Relaxed structures from a DFT study of Ir on Pb's site in Pb2ZrTiO6 (R3m)

They can include metastable forms and reference structures, such as a clean host or a free molecule. Learned potentials proposed many of the starting structures, and made any amorphous part.

A periodic cell (IrO36Pb11Ti6Zr6, charge -1), relaxed in r2SCAN with forces of up to 0.32 eV/Å left:
60
Lattice="5.7339 -6.621 -4.7477 -2.867 8.2762 -4.7477 5.7339 6.621 4.7477" pbc="T T T"
O 4.274 2.394 -7.431
Ti 2.897 1.74 -6.315
O 5.881 -1.7 -5.259
O 7.136 5.564 -5.296
O 1.469 5.672 -5.305
O 4.241 0.664 -5.238
Pb 0.132 3.577 -5.192
O 4.396 5.663 -5.25
Pb 2.842 -1.378 -5.059
O 2.85 3.167 -5.106
O 4.595 -4.207 -5.039
Pb 5.797 3.48 -4.867
Zr 5.732 0.038 -3.893
Zr 2.901 5.02 -3.892
Zr 8.662 5.073 -3.94
Pb 8.337 1.902 -2.906
O 1.325 4.093 -2.881
O 7.021 4.129 -2.86
O 1.484 9.067 -2.855
O 4.346 -1.034 -2.821
O 7.327 -0.872 -2.797
O 5.669 1.696 -2.793
O 2.764 6.699 -2.804
O 4.233 9.033 -2.836
O 4.269 4.014 -2.704
O 8.475 6.602 -2.69
Pb 5.496 -3.153 -2.613
O 0.203 1.626 -2.624
Pb 2.867 1.893 -2.604
Pb 6.005 6.814 -2.607
O 7.104 9.01 -2.556
Pb 0.159 6.804 -2.473
Ti 2.784 -1.595 -1.591
Ti -0.002 3.373 -1.612
Ti 8.58 -1.695 -1.538
Ti 5.731 3.342 -1.475
Ti 2.979 8.29 -1.538
O 7.26 2.421 -0.606
O 1.666 2.666 -0.592
O 1.415 7.457 -0.556
O 3.018 -0.065 -0.512
O 2.867 9.887 -0.531
O 4.429 12.329 -0.469
O 4.455 2.378 -0.428
O 5.765 4.87 -0.413
O 7.215 7.292 -0.446
O 4.273 7.452 -0.428
O 8.771 -0.24 -0.274
Pb 2.708 4.861 -0.168
Pb 5.565 0.182 -0.128
Zr 2.725 1.598 0.809
Zr 8.632 1.658 0.775
Zr 5.734 6.618 0.835
O 2.98 3.367 1.862
O 7.337 5.676 1.882
O 8.714 3.243 2.041
O 4.264 10.582 2.034
O 4.402 5.607 2.107
Pb 5.49 3.236 2.159
Ir 4.521 7.294 3.308

A periodic cell (IrO78Pb25Ti13Zr13, charge +1, atomic moments summing to 1.9 μB), relaxed in r2SCAN:
130
Lattice="11.4679 -3.3105 4.7477 8.6009 1.6552 -9.4954 2.867 8.2762 9.4954" pbc="T T T"
O 9.803 2.483 -7.725
Ti 8.572 1.694 -6.196
O 10.072 0.79 -5.403
O 7.259 0.696 -5.279
O 12.982 0.81 -5.259
O 8.689 3.277 -5.251
Pb 11.48 3.334 -4.795
Zr 11.471 0.025 -3.889
Zr 17.334 -0.046 -3.855
Zr 8.603 4.971 -3.885
O 15.645 -0.818 -2.93
O 5.79 1.766 -2.892
O 11.409 1.773 -2.899
O 17.167 1.759 -2.903
O 12.836 4.047 -2.912
O 7.064 4.133 -2.883
O 10.145 4.165 -2.856
O 12.942 -0.897 -2.832
O 18.545 -0.9 -2.573
Pb 14.44 1.645 -2.507
Pb 11.336 6.674 -2.503
Pb 8.618 1.688 -2.446
Ti 14.349 -1.617 -1.528
Ti 5.743 3.312 -1.522
Ti 11.505 3.316 -1.528
Ti 17.222 3.302 -1.533
O 2.679 0.037 -0.649
O 8.579 0.019 -0.592
O 14.377 0.004 -0.575
O 4.335 2.444 -0.56
O 7.197 2.515 -0.593
O 10.063 2.488 -0.58
O 12.918 2.468 -0.61
O 15.791 2.487 -0.582
O 18.648 2.465 -0.615
O 11.568 4.979 -0.576
O 17.212 4.976 -0.605
O 9.96 7.323 -0.605
O 12.807 7.62 -0.603
Pb 17.178 0.03 -0.067
Pb 11.463 0.058 -0.05
Pb 8.511 4.982 -0.067
Pb 5.788 -0.004 -0.038
Pb 14.356 4.959 -0.041
Ir 12.593 9.316 0.421
Zr 2.915 1.717 0.842
Zr 14.34 1.69 0.845
Zr 11.417 6.539 0.833
Zr 8.613 1.677 0.86
O 7.052 0.814 1.833
O 12.826 0.797 1.831
O 14.306 3.447 1.829
O 20.064 3.427 1.838
O 11.417 8.459 1.75
O 11.537 -1.534 1.893
O 4.312 0.693 1.855
O 15.809 0.746 1.888
O 10.129 0.785 1.856
O 2.865 3.38 1.916
O 8.596 3.411 1.874
O 7.226 5.722 1.851
O 15.717 5.745 1.874
O 9.941 5.765 1.896
O 13.006 5.844 1.86
O 18.747 5.752 1.859
Pb 14.257 -1.469 2.245
Pb 8.571 -1.677 2.343
Pb 11.417 3.251 2.297
Pb 17.253 3.327 2.302
Pb 5.816 3.364 2.294
Pb 14.594 8.128 2.339
Pb 8.601 8.364 2.282
Ti 5.769 0.017 3.245
Ti 14.335 4.954 3.243
Ti 11.462 -0.027 3.261
Ti 8.595 5.001 3.257
Ti 20.086 4.982 3.258
O 7.206 -0.784 4.149
O 5.73 1.677 4.145
O 11.441 1.682 4.136
O 15.752 4.086 4.148
O 18.615 4.134 4.145
O 10.039 -0.792 4.203
O 12.993 -0.658 4.156
O 17.228 1.649 4.166
O 7.147 4.149 4.161
O 12.906 4.116 4.155
O 4.305 4.197 4.202
O 10.02 4.16 4.183
O 8.563 6.625 4.183
O 14.37 6.573 4.222
O 20.002 6.62 4.192
Pb 5.664 6.701 4.572
Pb 8.61 1.607 4.686
Pb 14.298 1.691 4.67
Pb 11.474 6.696 4.68
Pb 17.272 6.671 4.701
Zr 5.747 3.306 5.605
Zr 11.475 3.342 5.587
Zr 17.182 3.331 5.602
Zr 8.619 8.294 5.615
O 4.407 7.335 6.498
O 7.257 2.428 6.604
O 9.959 2.435 6.602
O 12.943 2.353 6.583
O 15.671 2.443 6.624
O 11.451 5.052 6.645
O 17.235 5.071 6.613
O 7.081 7.425 6.625
O 10.106 7.368 6.617
O 12.806 7.398 6.596
O 5.754 5.034 6.678
Pb 11.557 0.152 7.023
Pb 8.758 4.908 6.995
Pb 14.352 5.089 7.051
Ti 5.859 6.561 7.797
Ti 14.368 1.69 7.988
Ti 11.481 6.642 7.986
O 12.892 0.861 8.919
O 14.31 3.341 8.896
O 10.037 5.808 8.914
O 12.931 5.841 8.925
O 15.824 5.759 8.922
O 18.7 5.837 8.884
O 7.129 5.856 8.963
Pb 11.521 3.311 9.441
Zr 8.643 4.947 10.338
Zr 14.345 4.993 10.398
O 12.842 4.058 11.376
O 8.659 6.703 11.372

A periodic cell (IrO78Pb25Ti13Zr13, charge +3), relaxed in r2SCAN:
130
Lattice="11.4679 -3.3105 4.7477 8.6009 1.6552 -9.4954 2.867 8.2762 9.4954" pbc="T T T"
O 10.013 2.605 -7.485
Ti 8.574 1.693 -6.151
O 7.194 0.729 -5.403
O 10.055 0.819 -5.366
O 12.993 0.742 -5.329
O 8.521 3.24 -5.173
Pb 11.484 3.345 -4.733
Zr 17.199 -0.05 -3.909
Zr 11.475 -0.005 -3.89
Zr 8.563 4.933 -3.864
O 17.439 1.767 -2.958
O 18.94 -0.743 -2.926
O 5.9 1.779 -2.911
O 11.573 1.778 -2.888
O 13.021 -0.851 -2.85
O 15.79 -0.819 -2.778
O 10.083 4.081 -2.801
O 7.009 4.226 -2.789
O 12.774 4.222 -2.833
Pb 11.342 6.516 -2.504
Pb 8.535 1.571 -2.42
Pb 14.218 1.622 -2.425
Ti 14.297 -1.656 -1.476
Ti 5.766 3.287 -1.498
Ti 17.141 3.268 -1.513
Ti 11.417 3.288 -1.449
O 12.919 7.193 -0.667
O 4.319 2.294 -0.624
O 15.818 2.373 -0.557
O 12.943 2.532 -0.556
O 18.68 2.58 -0.577
O 17.078 4.975 -0.581
O 9.947 7.347 -0.598
O 8.544 -0.023 -0.507
O 14.241 -0.021 -0.502
O 10.074 2.379 -0.515
O 7.179 2.492 -0.536
O 11.366 4.914 -0.462
O 2.149 -0.017 -0.368
Pb 11.372 -0.215 -0.165
Pb 5.85 -0.069 -0.094
Pb 14.221 4.935 -0.063
Pb 17.089 -0.025 -0.03
Pb 8.669 5.018 -0.046
Zr 17.117 6.587 0.846
Zr 11.453 6.814 0.783
Zr 8.633 1.648 0.934
Zr 14.289 1.643 0.92
Zr 3.06 1.777 0.887
O 11.627 8.786 1.389
O 11.671 -1.55 1.793
O 20.075 3.412 1.834
O 18.656 5.698 1.84
O 4.337 0.569 1.856
O 15.801 0.709 1.884
O 7.022 0.897 1.901
O 3.094 3.432 1.947
O 8.687 3.425 1.898
O 14.35 3.427 1.853
O 7.232 5.722 1.923
O 12.851 5.746 1.904
O 15.604 5.831 1.933
O 9.975 5.876 1.913
O 10.001 0.571 2.06
O 12.829 0.836 2.131
Pb 8.395 -1.862 2.192
Pb 11.477 3.687 2.182
Pb 14.43 8.382 2.242
Pb 14.217 -1.763 2.25
Pb 17.207 3.226 2.281
Pb 5.86 3.378 2.311
Pb 8.455 8.253 2.341
Ti 11.486 0.055 3.154
Ti 20.03 4.948 3.245
Ti 14.345 5.008 3.25
Ti 5.785 0.025 3.255
Ti 8.614 5.002 3.272
O 18.603 4.008 4.128
O 10.495 -1.635 4.223
O 7.338 -0.714 4.182
O 5.633 1.664 4.196
O 12.927 4.011 4.165
O 7.242 4.075 4.208
O 15.745 4.129 4.193
O 10.092 4.229 4.189
O 4.403 4.312 4.241
O 19.8 6.556 4.207
O 17.044 1.585 4.251
O 8.511 6.627 4.251
O 14.285 6.574 4.259
O 12.799 -0.955 4.4
O 11.235 1.415 4.414
Pb 5.587 6.564 4.639
Pb 8.619 1.693 4.669
Pb 14.426 1.833 4.665
Pb 17.189 6.6 4.677
Pb 11.455 6.66 4.735
Ir 11.846 -2.677 5.131
Zr 5.742 3.31 5.646
Zr 11.488 3.3 5.586
Zr 17.219 3.317 5.618
Zr 8.516 8.251 5.689
O 7.21 2.334 6.638
O 15.639 2.58 6.646
O 11.533 5.073 6.633
O 17.321 5.089 6.619
O 4.367 7.305 6.58
O 10.122 7.411 6.635
O 12.945 2.367 6.661
O 9.882 2.621 6.654
O 5.944 5.098 6.664
O 12.82 7.495 6.677
O 7.009 7.672 6.884
Pb 11.379 0.147 6.98
Pb 8.689 4.81 6.992
Pb 14.316 4.902 7.063
Ti 14.325 1.643 8.015
Ti 5.669 6.526 7.968
Ti 11.45 6.593 7.991
O 14.293 3.336 8.936
O 15.781 5.743 8.906
O 10.037 5.761 8.927
O 12.987 0.77 8.993
O 18.645 5.847 8.989
O 12.946 5.897 8.967
O 7.082 6.021 9.101
Pb 11.375 3.221 9.434
Zr 14.275 4.909 10.429
O 12.739 4.133 11.432
O 8.817 6.672 11.407

A periodic cell (IrO78Pb25Ti13Zr13, charge -1), relaxed in r2SCAN:
130
Lattice="11.4679 -3.3105 4.7477 8.6009 1.6552 -9.4954 2.867 8.2762 9.4954" pbc="T T T"
O 9.768 2.515 -7.652
Ti 8.581 1.682 -6.233
O 10.063 0.808 -5.365
O 7.231 0.716 -5.239
O 12.994 0.854 -5.165
O 8.63 3.282 -5.247
Pb 11.444 3.305 -4.76
Zr 11.437 0.007 -3.871
Zr 8.569 4.954 -3.865
Zr 17.292 -0.043 -3.846
O 15.592 -0.795 -2.913
O 5.762 1.751 -2.855
O 11.408 1.768 -2.871
O 17.143 1.759 -2.882
O 7.047 4.111 -2.858
O 12.786 4.093 -2.877
O 12.904 -0.894 -2.804
O 10.103 4.136 -2.838
O 18.485 -0.894 -2.546
Pb 14.391 1.574 -2.478
Pb 11.343 6.575 -2.46
Pb 8.561 1.661 -2.424
Ti 14.317 -1.656 -1.498
Ti 5.693 3.296 -1.482
Ti 11.471 3.294 -1.488
Ti 17.183 3.299 -1.506
O 2.768 0.077 -0.653
O 8.535 -0.001 -0.555
O 14.321 -0.002 -0.559
O 7.164 2.483 -0.565
O 10.03 2.46 -0.554
O 12.892 2.477 -0.576
O 15.76 2.476 -0.559
O 18.619 2.467 -0.582
O 17.186 4.968 -0.571
O 9.927 7.317 -0.577
O 12.791 7.456 -0.645
O 4.322 2.451 -0.502
O 11.477 4.953 -0.545
Pb 5.749 0.04 -0.008
Pb 11.441 0.019 -0.021
Pb 17.188 -0.007 -0.04
Pb 14.311 4.927 -0.004
Pb 8.568 5.001 -0.027
Ir 12.73 9.179 0.537
Zr 2.822 1.65 0.873
Zr 8.592 1.677 0.889
Zr 14.323 1.655 0.874
Zr 11.44 6.624 0.866
Zr 17.196 6.604 0.88
O 11.544 -1.551 1.902
O 4.294 0.688 1.9
O 10.075 0.726 1.887
O 15.796 0.747 1.922
O 7.025 0.829 1.861
O 12.776 0.812 1.851
O 2.841 3.377 1.91
O 8.595 3.405 1.903
O 14.279 3.415 1.858
O 20.028 3.416 1.858
O 7.221 5.719 1.875
O 15.687 5.703 1.899
O 18.704 5.737 1.875
O 9.935 5.757 1.897
O 12.98 5.798 1.89
O 11.319 8.425 1.86
Pb 8.516 -1.654 2.346
Pb 14.173 -1.57 2.276
Pb 11.451 3.304 2.323
Pb 17.212 3.301 2.333
Pb 5.743 3.352 2.32
Pb 14.518 8.168 2.302
Pb 8.688 8.373 2.302
Ti 5.728 0.02 3.289
Ti 11.425 -0.018 3.283
Ti 8.581 4.994 3.267
Ti 14.321 4.95 3.287
Ti 20.066 4.974 3.278
O 7.203 -0.766 4.167
O 10.023 -0.805 4.233
O 12.973 -0.669 4.167
O 17.19 1.642 4.198
O 5.719 1.693 4.171
O 11.411 1.667 4.166
O 12.871 4.086 4.162
O 15.736 4.08 4.179
O 18.583 4.125 4.166
O 4.28 4.172 4.203
O 7.13 4.159 4.182
O 10.01 4.156 4.203
O 8.568 6.619 4.202
O 19.95 6.613 4.218
O 14.31 6.521 4.308
Pb 8.584 1.624 4.717
Pb 14.289 1.628 4.704
Pb 5.693 6.629 4.692
Pb 17.228 6.649 4.731
Pb 11.43 6.693 4.711
Zr 5.718 3.314 5.643
Zr 11.446 3.335 5.625
Zr 17.175 3.313 5.634
Zr 8.57 8.279 5.64
O 7.241 2.446 6.631
O 9.943 2.416 6.63
O 12.936 2.37 6.611
O 17.181 5.079 6.622
O 4.386 7.376 6.563
O 7.06 7.381 6.638
O 10.064 7.351 6.65
O 12.755 7.441 6.637
O 15.657 2.436 6.651
O 5.729 5.064 6.651
O 11.471 5.057 6.656
Pb 11.506 0.086 7.049
Pb 8.613 4.976 7.058
Pb 14.34 5.039 7.076
Ti 5.724 6.613 7.941
Ti 14.328 1.677 8.004
Ti 11.449 6.626 8.008
O 12.87 0.837 8.931
O 14.282 3.322 8.935
O 10.014 5.775 8.936
O 15.781 5.763 8.948
O 18.667 5.845 8.913
O 7.111 5.826 8.972
O 12.906 5.835 8.952
Pb 11.444 3.295 9.47
Zr 14.299 4.96 10.422
O 12.784 4.072 11.404
O 8.676 6.708 11.401

A periodic cell (IrO78Pb25Ti13Zr13, atomic moments summing to 0.9 μB), relaxed in r2SCAN:
130
Lattice="11.4679 -3.3105 4.7477 8.6009 1.6552 -9.4954 2.867 8.2762 9.4954" pbc="T T T"
O 9.765 2.537 -7.666
Ti 8.575 1.715 -6.215
O 10.059 0.816 -5.379
O 7.24 0.703 -5.273
O 12.98 0.84 -5.222
O 8.632 3.296 -5.246
Pb 11.449 3.332 -4.778
Zr 11.435 0.024 -3.883
Zr 17.301 -0.042 -3.853
Zr 8.569 4.978 -3.874
O 15.602 -0.785 -2.927
O 5.776 1.767 -2.881
O 11.42 1.783 -2.889
O 17.156 1.767 -2.897
O 7.043 4.135 -2.867
O 12.793 4.109 -2.893
O 10.105 4.151 -2.853
O 12.917 -0.879 -2.827
O 18.498 -0.898 -2.563
Pb 14.401 1.599 -2.492
Pb 11.348 6.603 -2.488
Pb 8.555 1.687 -2.438
Ti 14.319 -1.632 -1.521
Ti 5.696 3.312 -1.501
Ti 11.473 3.302 -1.512
Ti 17.192 3.309 -1.53
O 12.794 7.495 -0.675
O 2.712 0.031 -0.626
O 8.541 0.019 -0.577
O 14.333 0.01 -0.571
O 7.162 2.501 -0.58
O 10.031 2.48 -0.573
O 12.892 2.487 -0.592
O 15.765 2.488 -0.577
O 18.622 2.48 -0.599
O 11.486 4.968 -0.562
O 17.185 4.981 -0.594
O 9.936 7.335 -0.592
O 4.314 2.441 -0.538
Pb 17.175 0.025 -0.057
Pb 8.558 5.016 -0.052
Pb 11.439 0.038 -0.038
Pb 5.74 0.06 -0.03
Pb 14.351 4.95 -0.032
Ir 12.666 9.237 0.48
Zr 11.439 6.59 0.827
Zr 2.827 1.691 0.868
Zr 8.593 1.69 0.87
Zr 14.32 1.682 0.855
O 7.021 0.839 1.84
O 12.791 0.813 1.841
O 14.294 3.44 1.841
O 20.038 3.436 1.844
O 11.401 8.469 1.791
O 11.54 -1.532 1.889
O 4.288 0.702 1.869
O 15.787 0.743 1.898
O 10.085 0.756 1.869
O 2.855 3.398 1.9
O 8.609 3.423 1.882
O 7.223 5.735 1.855
O 15.695 5.739 1.877
O 9.943 5.783 1.884
O 12.991 5.829 1.866
O 18.714 5.756 1.862
Pb 8.532 -1.655 2.341
Pb 14.191 -1.51 2.255
Pb 11.424 3.298 2.307
Pb 17.222 3.33 2.312
Pb 5.746 3.378 2.298
Pb 14.579 8.154 2.339
Pb 8.634 8.375 2.302
Ti 5.742 0.033 3.26
Ti 11.43 -0.011 3.269
Ti 8.581 5.001 3.251
Ti 14.321 4.961 3.257
Ti 20.079 4.988 3.261
O 11.409 1.683 4.147
O 12.883 4.113 4.15
O 18.593 4.133 4.147
O 7.196 -0.756 4.155
O 10.02 -0.79 4.216
O 12.972 -0.665 4.155
O 5.7 1.697 4.153
O 17.174 1.651 4.182
O 15.739 4.101 4.161
O 4.286 4.195 4.188
O 7.134 4.162 4.158
O 10.012 4.173 4.187
O 8.561 6.631 4.184
O 19.963 6.627 4.2
O 14.339 6.565 4.253
Pb 5.677 6.661 4.632
Pb 8.599 1.618 4.694
Pb 14.308 1.674 4.685
Pb 11.424 6.702 4.688
Pb 17.226 6.67 4.714
Zr 5.727 3.308 5.613
Zr 11.456 3.348 5.603
Zr 17.179 3.334 5.611
Zr 8.577 8.294 5.624
O 4.398 7.383 6.528
O 7.24 2.447 6.61
O 9.945 2.435 6.612
O 12.94 2.383 6.595
O 15.66 2.456 6.631
O 5.736 5.067 6.625
O 11.453 5.066 6.643
O 17.201 5.088 6.611
O 7.062 7.403 6.625
O 10.075 7.368 6.624
O 12.77 7.434 6.617
Pb 11.506 0.119 7.033
Pb 8.678 4.959 7.019
Pb 14.334 5.064 7.061
Ti 5.766 6.569 7.86
Ti 14.332 1.694 7.992
Ti 11.456 6.648 7.991
O 12.876 0.853 8.918
O 14.287 3.342 8.914
O 10.015 5.797 8.914
O 15.787 5.779 8.925
O 18.674 5.849 8.891
O 12.907 5.851 8.936
O 7.105 5.833 8.953
Pb 11.467 3.318 9.455
Zr 8.616 4.964 10.348
Zr 14.311 4.982 10.406
O 12.798 4.088 11.389
O 8.647 6.718 11.383

A periodic cell (IrO78Pb25Ti13Zr13, charge +2, atomic moments summing to 2.8 μB), relaxed in r2SCAN:
130
Lattice="11.4679 -3.3105 4.7477 8.6009 1.6552 -9.4954 2.867 8.2762 9.4954" pbc="T T T"
O 9.841 2.47 -7.808
Ti 8.556 1.703 -6.169
O 10.079 0.782 -5.438
O 7.275 0.723 -5.252
O 12.984 0.828 -5.246
O 8.735 3.274 -5.24
Pb 11.493 3.324 -4.806
Zr 11.474 0.017 -3.891
Zr 8.599 4.975 -3.887
Zr 17.354 -0.058 -3.839
O 15.665 -0.822 -2.905
O 17.178 1.747 -2.887
O 5.789 1.765 -2.889
O 11.373 1.777 -2.907
O 12.851 4.017 -2.918
O 7.072 4.121 -2.881
O 12.949 -0.882 -2.815
O 10.168 4.216 -2.845
O 18.609 -0.874 -2.575
Pb 14.471 1.663 -2.516
Pb 11.305 6.58 -2.53
Pb 8.611 1.676 -2.448
Ti 14.342 -1.6 -1.524
Ti 5.768 3.332 -1.532
Ti 11.509 3.282 -1.54
Ti 17.22 3.314 -1.524
O 2.592 0.043 -0.575
O 8.588 0.026 -0.583
O 4.362 2.422 -0.565
O 12.91 2.439 -0.61
O 7.21 2.523 -0.589
O 10.07 2.495 -0.569
O 15.791 2.489 -0.57
O 18.646 2.463 -0.604
O 11.616 4.971 -0.586
O 17.208 4.983 -0.601
O 9.943 7.279 -0.593
O 12.749 7.676 -0.565
O 14.391 -0.009 -0.543
Pb 17.159 0.034 -0.073
Pb 8.465 4.966 -0.083
Pb 5.786 -0.005 -0.037
Pb 11.466 0.062 -0.039
Pb 14.375 4.972 -0.049
Ir 12.59 9.295 0.449
Zr 14.345 1.707 0.845
Zr 2.987 1.815 0.844
Zr 11.391 6.453 0.828
Zr 8.617 1.677 0.869
O 11.401 8.448 1.678
O 7.055 0.813 1.839
O 12.84 0.794 1.844
O 14.295 3.449 1.841
O 20.064 3.428 1.844
O 11.548 -1.53 1.913
O 4.317 0.699 1.858
O 15.806 0.74 1.9
O 10.14 0.803 1.873
O 8.562 3.409 1.895
O 7.234 5.749 1.864
O 9.94 5.732 1.919
O 15.735 5.724 1.889
O 18.742 5.754 1.871
O 13.012 5.851 1.866
O 2.883 3.403 1.974
Pb 14.27 -1.411 2.227
Pb 11.422 3.215 2.306
Pb 5.858 3.378 2.302
Pb 17.254 3.385 2.292
Pb 14.63 8.137 2.346
Pb 8.52 8.301 2.286
Pb 8.575 -1.685 2.351
Ti 14.33 4.971 3.241
Ti 5.782 0.027 3.251
Ti 11.476 -0.037 3.278
Ti 8.597 4.993 3.274
Ti 20.1 4.973 3.271
O 5.742 1.685 4.148
O 7.215 -0.78 4.162
O 10.055 -0.789 4.224
O 13.019 -0.632 4.173
O 17.25 1.645 4.18
O 11.462 1.686 4.15
O 12.917 4.11 4.169
O 15.741 4.074 4.155
O 18.606 4.145 4.151
O 4.298 4.218 4.249
O 7.146 4.161 4.186
O 10.017 4.157 4.202
O 8.583 6.639 4.177
O 14.383 6.577 4.231
O 20.01 6.615 4.208
Pb 5.612 6.766 4.515
Pb 8.615 1.583 4.691
Pb 14.281 1.789 4.654
Pb 11.472 6.697 4.685
Pb 17.293 6.676 4.703
Zr 5.755 3.304 5.612
Zr 11.473 3.344 5.594
Zr 17.171 3.335 5.601
Zr 8.618 8.298 5.622
O 4.435 7.345 6.516
O 7.262 2.403 6.608
O 9.972 2.421 6.619
O 12.956 2.381 6.592
O 17.266 5.07 6.626
O 10.114 7.372 6.622
O 12.807 7.4 6.605
O 15.68 2.462 6.653
O 11.44 5.053 6.657
O 7.107 7.405 6.671
O 5.724 4.988 6.769
Pb 11.527 0.188 7.022
Pb 8.801 4.933 6.995
Pb 14.331 5.079 7.07
Ti 5.869 6.541 7.761
Ti 14.375 1.697 8.011
Ti 11.49 6.652 7.998
O 12.884 0.898 8.933
O 14.329 3.36 8.921
O 15.834 5.743 8.933
O 10.03 5.82 8.917
O 12.933 5.841 8.943
O 18.691 5.82 8.902
O 7.085 5.881 9.019
Pb 11.528 3.314 9.455
Zr 8.644 4.958 10.34
Zr 14.348 4.988 10.432
O 12.839 4.065 11.398
O 8.671 6.702 11.394

A periodic cell (IrO78Pb25Ti13Zr13, charge +4, atomic moments summing to 2.8 μB), relaxed in r2SCAN:
130
Lattice="11.4679 -3.3105 4.7477 8.6009 1.6552 -9.4954 2.867 8.2762 9.4954" pbc="T T T"
Ir 8.587 1.663 -9.022
O 9.615 2.754 -7.671
Ti 8.576 1.665 -6.065
O 13.019 0.719 -5.283
O 10.118 1.018 -5.259
O 7.259 0.679 -5.236
O 8.392 3.309 -5.245
Pb 11.452 3.328 -4.786
Zr 17.15 -0.071 -3.913
Zr 11.462 0.007 -3.861
Zr 8.575 5.023 -3.814
O 18.6 -1.304 -2.917
O 17.513 1.687 -2.94
O 5.899 1.755 -2.871
O 10.016 3.949 -2.861
O 12.722 4.318 -2.854
O 12.909 -0.968 -2.827
O 15.653 -0.722 -2.812
O 11.637 1.778 -2.827
O 6.967 4.236 -2.828
Pb 11.479 6.477 -2.604
Pb 14.303 1.592 -2.467
Pb 8.557 1.646 -2.433
Ti 14.317 -1.683 -1.471
Ti 5.755 3.281 -1.482
Ti 11.42 3.287 -1.488
Ti 17.196 3.3 -1.505
O 13.018 7.117 -0.656
O 4.373 2.197 -0.568
O 15.845 2.322 -0.566
O 11.178 5.048 -0.574
O 16.994 4.958 -0.583
O 8.509 -0.033 -0.497
O 14.121 -0.017 -0.514
O 10.106 2.376 -0.503
O 7.217 2.561 -0.542
O 18.681 2.64 -0.511
O 12.947 2.682 -0.539
O 1.732 -0.058 -0.349
O 10.508 8.452 -0.345
Pb 11.446 -0.088 -0.131
Pb 5.723 0.041 -0.112
Pb 8.611 4.926 -0.071
Pb 14.348 4.925 -0.119
Pb 17.198 -0.012 -0.031
Zr 2.82 1.724 0.836
Zr 11.538 6.648 0.811
Zr 14.327 1.681 0.85
Zr 8.624 1.631 0.951
O 11.689 -1.51 1.824
O 4.189 0.535 1.795
O 9.882 6.022 1.815
O 11.89 8.508 1.826
O 15.698 0.61 1.916
O 6.959 0.929 1.876
O 12.679 1 1.911
O 3.022 3.341 1.947
O 8.782 3.433 1.883
O 14.519 3.404 1.888
O 18.574 5.528 1.875
O 12.863 5.629 1.896
O 15.599 5.876 1.916
O 7.174 5.644 1.95
Pb 8.473 -1.648 2.141
O 9.935 0.556 2.077
O 20.325 3.385 2.064
Pb 14.414 -1.579 2.15
Pb 14.427 8.271 2.248
Pb 17.13 3.278 2.277
Pb 5.681 3.355 2.266
Pb 11.46 3.44 2.252
Pb 8.527 8.176 2.295
Ti 19.914 5.099 3.127
Ti 5.749 0.003 3.237
Ti 11.636 0.033 3.154
Ti 8.569 4.964 3.26
Ti 14.348 4.985 3.254
O 13.142 -0.558 4.108
O 19.7 6.708 4.088
O 7.334 -0.605 4.192
O 17.043 1.602 4.227
O 5.536 1.668 4.156
O 7.267 4.008 4.203
O 12.979 3.963 4.168
O 15.843 4.245 4.196
O 4.395 4.336 4.234
O 10.126 4.262 4.162
O 14.22 6.598 4.224
O 11.25 1.483 4.317
O 18.812 4.052 4.268
O 8.483 6.594 4.261
O 10.645 -1.734 4.402
Pb 5.581 6.592 4.525
Pb 8.637 1.646 4.642
Pb 14.37 1.739 4.656
Pb 11.419 6.609 4.726
Pb 17.12 6.591 4.673
Zr 5.767 3.245 5.596
Zr 11.488 3.285 5.588
Zr 17.221 3.311 5.623
Zr 8.523 8.229 5.693
O 4.333 7.162 6.55
O 7.165 2.211 6.614
O 6.023 5.038 6.65
O 11.577 5.032 6.635
O 12.926 2.307 6.656
O 15.656 2.537 6.667
O 9.865 2.613 6.658
O 17.338 5.062 6.663
O 10.04 7.275 6.684
O 12.753 7.52 6.653
O 6.98 7.69 6.899
Pb 11.418 0.095 7.014
Pb 8.752 4.877 6.976
Pb 14.312 5.001 7.048
Ti 5.697 6.43 7.847
Ti 14.307 1.678 8.015
Ti 11.475 6.635 8.011
O 14.209 3.323 8.943
O 15.819 5.656 8.939
O 12.988 5.902 8.929
O 12.991 0.75 9.017
O 10.14 5.624 8.977
O 18.649 5.899 9.019
O 7.133 6.031 9.081
Pb 11.504 3.369 9.353
Zr 8.521 4.987 10.317
Zr 14.33 4.958 10.446
O 12.642 4.272 11.31
O 8.825 6.662 11.441

A periodic cell (IrO36Pb11Ti6Zr6, charge +3), relaxed in r2SCAN with forces of up to 0.12 eV/Å left:
60
Lattice="5.7339 -6.621 -4.7477 -2.867 8.2762 -4.7477 5.7339 6.621 4.7477" pbc="T T T"
O 3.924 2.131 -8.127
Ti 2.81 1.687 -6.16
O 2.896 3.413 -5.431
O 5.77 -1.519 -5.348
O 4.322 0.949 -5.343
O 1.314 5.892 -5.25
O 7.185 5.996 -5.107
O 4.335 6.071 -5.116
Pb 2.972 -1.588 -4.898
Pb 5.655 3.221 -4.796
Ir 8.228 7.699 -4.363
Zr 5.83 0.028 -3.85
Zr 8.558 4.809 -3.908
Zr 2.832 5.047 -3.926
O 4.23 -0.978 -2.923
O 1.345 4.048 -2.908
O 7.224 8.838 -2.918
O 4.242 8.897 -2.943
O 1.382 9.01 -2.862
O 5.509 1.736 -2.797
O 7.123 3.906 -2.849
O 4.309 4.128 -2.831
O 7.307 -0.75 -2.689
O 8.454 6.626 -2.739
O 2.737 6.654 -2.696
Pb 5.439 -3.189 -2.543
Pb 8.854 1.754 -2.453
Pb 2.957 1.867 -2.522
Pb 5.53 6.64 -2.526
Pb 0.037 6.652 -2.507
Ti 8.538 -1.771 -1.618
Ti 2.817 -1.459 -1.524
Ti 5.761 3.306 -1.478
Ti 0.045 3.381 -1.453
Ti 2.834 8.304 -1.52
O 3.017 0.161 -0.705
O 2.961 10.029 -0.655
O 5.756 4.975 -0.6
O 9.5 0.071 -0.517
O 7.119 2.365 -0.502
O 1.463 2.683 -0.503
O 4.255 7.445 -0.507
O 4.256 2.621 -0.423
O 9.97 2.797 -0.441
O 1.424 7.64 -0.429
O 7.192 7.585 -0.398
O 3.961 13.069 -0.35
Pb 3.04 4.997 -0.291
Pb 5.619 0.095 -0.089
Pb 5.761 9.879 -0.033
Zr 2.73 1.642 0.815
Zr 8.58 1.704 0.883
Zr 5.744 6.631 0.909
O 4.274 5.498 1.784
O 7.252 5.605 1.82
O 4.38 10.725 1.859
O 5.606 8.343 1.988
O 8.597 3.253 2.109
O 2.76 3.255 2.179
Pb 5.692 3.475 2.153
